Crystal; Space group; Case; Theory; V/N [Å3/atom]; measured
NbRu2Ta; Fm-3m, cubic; -; PBEsol; 15.5; -
half-Heusler TiPtSn; -; -; r2SCAN; 19.8; volume 19.48 Å³/atom (diffraction)
α-elemental tin; -; 4 GPa; PBEsol; 32.3; Sn (Fd-3m) at ambient pressure: volume 34.19 Å³/atom (diffraction)
YNi2B2C; I4/mmm; -2% biaxial strain in the (001) plane; PBEsol; 10.3; -
niobium metal; -; 20 GPa; EAM (force field); 16.4; Nb (Im-3m) at ambient pressure: volume 17.98 Å³/atom (diffraction)
zirconium orthosilicate; I41/amd, tetragonal; -; vdW-DF; 11.4; volume 10.90 Å³/atom (diffraction)
InGaN2; P3m1, trigonal; +2.4% equibiaxial strain in (0001); MACE-MPA-0 (machine-learned potential); 14.3; -
magnesite (MgCO3); R-3c; -0.8% biaxial strain in the (10-10) plane; PET-MAD-S 1.6 (machine-learned potential); 9.2; unstrained MgCO3 (R-3c): volume 9.32 Å³/atom (diffraction)
AlGaSb2; P-4m2, tetragonal; -; revPBE+D3(BJ); 28.5; -
wurtzite MgO; P63mc; -; PBEsol; 11.8; MgO (Fm-3m): volume 9.35 Å³/atom (300 K, diffraction)
ZrTi2N3; P-3m1, trigonal; -; PBEsol; 10.1; -
PtCoO2; R-3m; +3% biaxial strain in the (0001) plane; CHGNet 0.3.0 (machine-learned potential); 11.1; -
anatase (titania); -; -; Buckingham (force field); 11.3; volume 11.36 Å³/atom (diffraction)
β-lithium aluminide; Fd-3m, cubic; -; PBE; 16.1; -
rock-salt TiN; Fm-3m; -3.6% uniaxial strain along [110]; SevenNet-0 (machine-learned potential); 9.5; unstrained TiN (Fm-3m): volume 9.51 Å³/atom (diffraction)
GaBNP; P3m1, trigonal; +1.2% equibiaxial strain in (0001); PBE; 12.4; -
BaSi; Cmcm; -; PBE; 31.8; volume 30.97 Å³/atom (diffraction)
cubic BAs; F-43m; -2.4% biaxial strain in the (001) plane; PET-OMat-S (machine-learned potential); 13.5; unstrained BAs (F-43m): volume 13.63 Å³/atom (diffraction)
2H-carborundum; -; +1.6% equibiaxial strain in (11-20); MACE-MPA-0 (machine-learned potential); 10.9; unstrained SiC (P63mc): volume 10.34 Å³/atom (diffraction)
D022 TiAl3; I4/mmm; -; r2SCAN; 15.6; -
IrAgNiAl3; P4mm; -; PBE; 14.2; -
hcp yttrium; P63/mmc, hexagonal; 2 GPa; LDA; 28.9; Y (P63/mmc) at ambient pressure: volume 33.18 Å³/atom (diffraction)
titanium monoaluminide; P-6m2, hexagonal; -; PET-OMat-S (machine-learned potential); 16.6; -
RuPtAgTa; F-43m, cubic; -; PBEsol; 15.5; -
NbIr; P4/mmm; -; PBEsol; 15.6; volume 15.67 Å³/atom (diffraction)
HfRuPdSi2; I-4m2, tetragonal; -; PBEsol; 15.1; -
NaYSe2; R-3m, rhombohedral; -0.8% equibiaxial strain in (0001); PET-OMAD-S (machine-learned potential); 24.7; -
sodium auride; Fd-3m, cubic; -; LDA; 18.5; -
PtCu3; Pmmm, orthorhombic; -; SevenNet-l3i5 (machine-learned potential); 12.9; -
Li2AuIn; F-43m; -; revTPSS; 16.6; volume 16.90 Å³/atom (diffraction)
NaCl-type scandium monophosphide; -; -; PBEsol; 18.1; volume 18.74 Å³/atom (diffraction)
rock-salt niobium(IV) carbide; -; -; PBEsol; 11.0; volume 11.16 Å³/atom (diffraction)